First-principles data

Within DFT (LDA), layered LiCoO2 (space group No. 166) (at 15 GPa) is found to have a calculated band gap of 1.03 eV.

Within DFT-PBE, ZrIn3N4 (space group No. 221) is found to have a calculated band gap of 0.00 eV.

Within DFT-PBEsol, pyrite FeS2 (space group Pa-3) is found to have a calculated band gap of 0.30 eV.

SrLa3 (space group No. 221) was studied in DFT (LDA), where its calculated band gap equals 0.00 eV.

monoclinic ZrO2 (space group P21/c) (at 6 GPa) was studied in HSE06@PBE, where its calculated band gap equals 5.88 eV. Experiment gives ZrO2 (P21/c) at ambient pressure a band gap of 5.5 eV.

zincblende BP was studied in DFT-PBE, where its calculated band gap equals 1.25 eV. As measured, it has a band gap of 2.1 eV.

Within DFT-r2SCAN, vacancy-ordered double perovskite Cs2ZrCl6 is found to have a calculated band gap of 4.11 eV. As measured, Cs2ZrCl6 (Fm-3m) has an optical gap of 4.77 eV (nanostructure, UV-visible absorption onset).

Within GW (G₀W₀@PBE), rocksalt SrS (at 4 GPa) is found to have a calculated band gap of 3.68 eV. In experiments on SrS (Fm-3m) at ambient pressure, the band gap is 4.1 eV.

cubic InP (space group No. 216) (-1% biaxial strain in the (111) plane) was studied in PW91, where its calculated band gap equals 0.46 eV. When unstrained InP (zincblende, F-43m) is measured, the band gap is 1.34 eV (300 K, direct).

ordered Al0.5In0.5Sb (space group No. 115) was studied in GW (G₀W₀@PBE), where its calculated band gap equals 1.09 eV.

Within PBE0@PBE, GaAlN2 (space group R-3m) (on the lattice of InAlN2) is found to have a calculated band gap of 2.87 eV.

Within PBE0@PBE, rocksalt RbF is found to have a calculated band gap of 8.59 eV. In the lab, it shows a band gap of 10.3 eV (NaCl structure).